Simulation summary

Formula	Space group	Case	Theory	Remark	Result	measured
(110) tetragonal Pt5Au surface	P4/mmm, no. 123	7.9 Å thick	DFT (r2SCAN)	-	surface energy γ 1.85 J/m²	-
Ta	Im-3m	(311) surface, 4.5 Å film	vdW-DF2	-	E_vac − E_F 4.21 eV	Ta (Im-3m): work function = 4.19 eV (thermionic)
Zr4Pd4In2BiSb	I-4	-	hybrid DFT (HSE06)	doubtful	m_e* 0.44 m0	-
Mn2GeS4	I41/amd	N substituting for S, 1 in 16	optPBE-vdW	-	density of states N(E) averaged over approximately E_F ± 0.4 eV 0.631 states/eV per atom; spin polarization near E_F -43.68 %; net spin magnetic moment per cell 14.7 Bohr magnetons; maximum spin magnetic moment on a single atom 2.094 Bohr magnetons	-
(001) orthorhombic Ta6WMo5 surface	Immm, no. 71	6.8 Å thick	hybrid DFT (HSE06)	-	E_vac − E_F 4.79 eV	-
trigonal MgY2S3	P-3m1, no. 164	-	MS0	-	calculated VBM–CBM gap 0.00 eV	-
monoclinic Na2CaZn2O4	C2/m, no. 12	-	DFT (r2SCAN)	-	calculated largest E_g near the Fermi energy 2.328 eV; calculated ε(lowest unoccupied) − ε(highest occupied) 2.328 eV	-
tetragonal PtCu2Al	I-4m2, no. 119	-	r²SCAN+SOC	-	density of states N(E) averaged over approximately E_F ± 0.4 eV 0.330 states/eV per atom	-
(100) tetragonal Fe2TlS2 surface	I4/mmm, no. 139	5.4 Å thick	BEEF-vdW	doubtful	net magnetic moment μ 0.38 μ_B/atom	-
(10-11) rhombohedral Ta6V7 surface	R-3m, no. 166	12.8 Å thick	DFT-PBEsol	-	surface energy γ 2.95 J/m²	-
(0001) rhombohedral BiAs3 surface	R-3m, no. 166	7.3 Å thick	DFT-PBEsol	-	calculated VBM–CBM gap 0.00 eV	-
HfCuSiAs	P4/nmm	-	DFT-PBEsol	-	density of states N(E) averaged over approximately E_F ± 0.2 eV 0.177 states/eV per atom	-
Pt2AgTe3	P-3m1	neutral Te interstitial, 36-atom cell	DFT-PBEsol	doubtful: a label or description may not fit the structure that was computed	density of states N(E) averaged over approximately E_F ± 0.4 eV 0.297 states/eV per atom	-
monoclinic ScHfZr2N	P2/m, no. 10	W_Zr defect, site fraction 1/12	DFT-PBEsol	-	ΔE_sub 1.46 eV	-
(101) tetragonal Rb2OsO4 surface	I-42m, no. 121	10.2 Å thick	DFT (r2SCAN)	-	electron affinity χ 2.98 eV	-
(100) tetragonal LaFeIrSi2 surface	I-4m2, no. 119	12.2 Å thick	DFT-PBEsol	-	density of states N(E) averaged over approximately E_F ± 0.2 eV 0.666 states/eV per atom; spin polarization near E_F -11.52 %; maximum spin magnetic moment on a single atom 1.953 Bohr magnetons	-
orthorhombic Ag5CuSn2	Fmm2, no. 42	Ni_Ag defect (site 2 of 5), site fraction 1/20	r²SCAN+rVV10	-	density of states N(E) averaged over approximately E_F ± 0.4 eV 0.295 states/eV per atom	-
tetragonal Zr2TaGe2	P4/mbm, no. 127	-	r²SCAN+SOC	-	density of states N(E) averaged over approximately E_F ± 0.2 eV 0.401 states/eV per atom	-
trigonal Li2TeCl6	P-31m, no. 162	isolated sheet, 3L	HSE06+D3	-	calculated smallest direct gap 3.660 eV	-
(001) triclinic Cd2CuP2O8 surface	P-1, no. 2	19.5 Å thick	SevenNet-l3i5 (machine-learned potential)	-	surface energy γ 0.33 J/m²	-
(001) orthorhombic WRh3 surface	Pmmn, no. 59	9.5 Å thick	HSEsol	-	calculated VBM–CBM gap 0.00 eV	-
triclinic TiSn3S5Se3	P1, no. 1	V_S (q = 0) defect (site 2 of 5), cell size N_atoms = 24	r²SCAN+D3(BJ)	-	density of states N(E) averaged over approximately E_F ± 0.4 eV 0.133 states/eV per atom	-
tetragonal PrRh2Si2	I4/mmm, no. 139	-	hybrid DFT (HSE06)	-	calculated VBM–CBM gap 0.00 eV	band gap = 0 eV (ThCr2Si2-type body-centred tetragonal, metallic, no gap)
RbCdIrCl6	C2	-	PET-OMAD-S (machine-learned potential)	-	volume 29.1 Å3/atom	-